Computed values

CdSb4Se7 (P-3m1, No. 164)
functional: r²SCAN+rVV10
ΔEf: -0.34 eV/atom

BiCoS (P213)
functional: r²SCAN+rVV10
ΔEf: -0.23 eV/atom

LaMgPd2Al (P4/nmm, No. 129)
functional: DFT (r2SCAN)
ΔEf: -0.78 eV/atom

chalcopyrite copper indium ditelluride, no spin
functional: r²SCAN+rVV10
ΔEf: -0.33 eV/atom
expt.: CuInTe2 (I-42d): formation enthalpy -107.1 kJ/mol, or -0.2775 eV/atom

Mg2VN3 (Cmc21)
functional: DFT (r2SCAN)
ΔEf: -1.17 eV/atom

SrAuSn3 (I4mm, No. 107)
functional: DFT (r2SCAN)
ΔEf: -0.44 eV/atom

Ag3P11 (Cm, No. 8)
functional: DFT (r2SCAN)
ΔEf: -0.06 eV/atom

magnesium ferrite (P4122, No. 91)
functional: r²SCAN+U
ΔEf: -2.11 eV/atom
expt.: MgFe2O4 (alloy, Fd-3m): formation enthalpy -1441 kJ/mol, or -2.134 eV/atom (298.15 K, assessed experimental thermochemistry)

Zr4Ta2C5 (C2/m, No. 12)
functional: DFT (PBEsol)
ΔEf: -0.88 eV/atom

Ag3In (Fm-3m, No. 225)
functional: DFT (r2SCAN)
ΔEf: -0.04 eV/atom

Pt2Si3 (P63/mmc, No. 194)
functional: DFT (r2SCAN)
ΔEf: -0.54 eV/atom

AgBi11In20Se48 (P1, No. 1)
functional: r²SCAN+rVV10
ΔEf: -0.49 eV/atom

Ca3Co2Ge3O12 (Ia-3d)
functional: r²SCAN+U
ΔEf: -2.27 eV/atom

silver metaniobate (C2/m, No. 12)
functional: r²SCAN+rVV10
ΔEf: -2.13 eV/atom

Hf4RuCu (P4/mmm, No. 123)
functional: DFT (r2SCAN)
ΔEf: -0.32 eV/atom

stannite CuZn2GaSe4 (I-42m, No. 121)
functional: HSE06+D3
ΔEf: -0.71 eV/atom

half-Heusler MgCuSn
functional: DFT (r2SCAN)
ΔEf: -0.19 eV/atom

HfZr2N4 (Pnma)
functional: DFT (r2SCAN)
ΔEf: -1.81 eV/atom

orthorhombic ZnSnN2 (Pna21)
functional: DFT (r2SCAN)
ΔEf: -0.09 eV/atom

Ti3Pd7 (P4/mmm, No. 123)
functional: DFT (r2SCAN)
ΔEf: -0.60 eV/atom

Mg7ZnSb8F40 (P1, No. 1)
functional: DFT (r2SCAN)
ΔEf: -2.96 eV/atom

LaPt2Al3 (P6/mmm, No. 191)
functional: DFT (r2SCAN)
ΔEf: -1.05 eV/atom

Sr15Cu8CdO24 (C2, No. 5)
functional: hybrid DFT (HSE06)
ΔEf: -2.04 eV/atom

β-arsenic(III) telluride
functional: vdW-DF-cx
ΔEf: -0.01 eV/atom
expt.: As2Te3 (C2/m): formation enthalpy -9 kcal/mol, or -0.078 eV/atom (298 K)